formula, symmetry, case, method, remark, B0 [GPa], lab value
rhombohedral intermetallic Fe₆Co, No. 166, -, rVV10, -, 185, -
Ti2Ag3, Cmcm, -, EAM (force field), -, 112, -
rhombohedral Ga₂SeTe₂, No. 166, -, r2SCAN+rVV10, doubtful: it relaxed to a cell whose proportions differ from the given one's by over 8%, 35, "Ga2SeTe2 (defect zincblende, aperiodic 2D vacancy structures, F-43m): bulk modulus = 38 GPa (powder, 300 K, high-pressure X-ray diffraction in diamond anvil cell)"
V4Pt, Fmmm, at 12 GPa, MACE-MPA-0 (machine-learned potential), -, 257, -